wurtzite-stannite Li₂CdGeS₄ | HSE | atomic volume: 21.3 A^3/atom; vs measured: volume = 21.10 Å³/atom (296 K, diffraction)
ErCl3 [C2/m] | GGA-PBE | atomic volume: 35.2 A^3/atom
NaB₃O₅ (sodium triborate) [P2₁/c] | rev-vdW-DF2 | atomic volume: 11.1 A^3/atom; vs measured: volume = 11.12 Å³/atom (diffraction)
PtSe₂ (platinum diselenide) [P3̄m1] | PBE0 (remark: it relaxed far from the starting structure) | atomic volume: 26.1 A^3/atom; vs measured: volume = 20.18 Å³/atom (diffraction)
K₂O₂ (potassium peroxide) [Cmce] | HSE | atomic volume: 18.9 A^3/atom; vs measured: volume = 19.10 Å³/atom (diffraction)
alpha-germanium telluride | SCAN | atomic volume: 26.6 A^3/atom; vs measured: GeTe (Fm-3m): volume = 26.81 Å³/atom (diffraction)
Ruddlesden-Popper strontium orthotitanate [I4/mmm] | HSE | atomic volume: 13.5 A^3/atom; vs measured: volume = 13.58 Å³/atom (diffraction)
inverse spinel magnesium indium sulfide [Imma] | r²SCAN | atomic volume: 22.3 A^3/atom; vs measured: MgIn2S4 (Fd-3m): volume = 21.80 Å³/atom (diffraction)